Simulation summary

At the MACE-MPA-0+D3(BJ) (machine-learned potential) level, cinnabar-type HgO (-1.5% biaxial strain in the (0001) plane) shows a mean atomic volume of 16.6 Å³ per atom. Measurements on unstrained HgO (Imm2) find a volume of 16.13 Å³/atom (diffraction). At the Stillinger-Weber (force field) level, CdS (R3m) shows a mean atomic volume of 24.8 Å³ per atom. As measured, CdS (F-43m) has a volume of 24.81 Å³/atom (diffraction). According to r2SCAN, trigonal ordered Ga0.75Al0.25As (P3m1, no. 156) (+3.6% uniaxial strain along [0001]) has a mean atomic volume of 23.4 Å³ per atom. According to PET-OMAD-S+D3(BJ) (machine-learned potential), hexagonal WS2 (P63/mmc, no. 194) (+2% uniaxial strain along [11-20]) has a mean atomic volume of 16.7 Å³ per atom. Experiment gives unstrained WS2 (P63/mmc) a volume of 17.68 Å³/atom (diffraction).